Simulation summary

DFT (r2SCAN) run on VWRhPd in Pmmm, No. 47 finished: lowest zone-centre optic mode frequency (negative when imaginary) = 119.8 cm-1
SevenNet-l3i5 (machine-learned potential) run on HfSi2GeO8 in Cmm2, No. 35 (remark: without LO-TO splitting) finished: maximum zone-center phonon frequency (no LO-TO splitting) = 862 cm-1
hybrid DFT (HSE06) run on MoRh in P4/mmm, No. 123 finished: lowest zone-centre optic mode frequency (negative when imaginary) = 152.2 cm-1
DFT-PBEsol run on NaLiAu2F8 in C2/m, No. 12, (001) biaxial strain, ε = +3.6% (remark: doubtful: two programs disagree under PBEsol) finished: lowest zone-centre optic mode frequency (negative when imaginary) = -104.1 cm-1
hybrid DFT (HSE06) run on SrYAl3Ga in R3m finished: longitudinal wave speed c_L in a polycrystal = 5.444 km s⁻¹, shear sound speed (polycrystalline) = 3.283 km s⁻¹, Debye temperature Θ_D from the average sound velocity = 388.5 K
DFT (r2SCAN) run on SrO2 in Cmcm, No. 63 finished: average volume per atom = 17.4 A^3/atom; vs experiment: SrO2 (I4/mmm): volume 13.76 Å³/atom (diffraction)
hybrid DFT (HSE06) run on Mg2Bi2S4IBr in Cm finished: bulk modulus B = 35 GPa
DFT-PBEsol run on La2ZnGe in Fm-3m, No. 225 finished: lowest zone-centre optic mode frequency (negative when imaginary) = 112.7 cm-1, dimensionless electron–phonon coupling λ_el-ph = 0.551, electron MFP at 300 K = 5.103 nm
MACE-MPA-0+D3(BJ) (machine-learned potential) run on Cd4PbTe5 in R3m (remark: without LO-TO splitting) finished: maximum zone-center phonon frequency (no LO-TO splitting) = 159 cm-1
DFT-PBEsol run on CsAuF6 in R-3m, +0.5% biaxial strain in the (0001) plane finished: average volume per atom = 18.9 A^3/atom
hybrid DFT (HSE06) run on Ba2MgO3 in Immm, No. 71 finished: theoretical energy band gap = 3.41 eV
PET-OMat-S (machine-learned potential) run on RbLaSnBr6 in P312, No. 149, (11-20) biaxial strain, ε = +2% finished: average volume per atom = 44.8 A^3/atom
DFT (r2SCAN) run on CsBaSrO6I in R3, No. 146 finished: static relative permittivity = 11.2
GFN1-xTB (tight binding) run on ordered Sn0.125Ge0.25Si0.625 in R3m, No. 160 finished: average volume per atom = 23.6 A^3/atom
SG4 run on LaPd4Al3 in R-3m finished: mean density of states in a window of roughly ±0.2 eV centred on E_F = 0.522 states/eV per atom
PET-MAD-S 1.6 (machine-learned potential) run on SrLi2Al3 in P6/mmm finished: average volume per atom = 20.8 A^3/atom